Simulation summary

r²SCAN+D4 run on baddeleyite-type lutetium oxide fluoride finished: static permittivity = 9.7
HSE06 run on YHf₂N₃ in P3̄m1, ε_[0001] = -2%, uniaxial finished: lowest optical phonon at the zone centre (negative if imaginary) = 106.4 cm⁻¹
PET-OMAD-S+D3(BJ) (machine-learned potential) run on gallium orthoniobate (GaNbO₄) in C2/m finished: volume = 12.3 Å³/atom; vs experiment: GaNbO4 (C2): volume = 12.59 Å³/atom (diffraction)
PBEsol run on BAl₂N₃ in Cc, +2% (100) biaxial strain, out-of-plane dimension fixed finished: energy relative to the unstrained cell = 12.79 meV/atom, mean in-plane stress, positive in tension = 11.14 GPa
PBEsol run on Cu4Si in I4/m, +1.5% uniaxial strain along [001] finished: density of states within about 0.2 eV of the Fermi level = 0.264 states/eV per atom, energy relative to the unstrained cell = 0.941 meV/atom, uniaxial stress, positive in tension = 1.731 GPa
r2SCAN run on Mg₃NiPd₂ in P4/mmm finished: volume = 15.0 Å³/atom
PBEsol run on MgTaPt2 in P4/mmm finished: energy of formation = -0.75 eV/atom
optB88-vdW run on IrNiGe₄ in P4/mmm finished: lowest optical phonon at the zone centre (negative if imaginary) = 87.13 cm⁻¹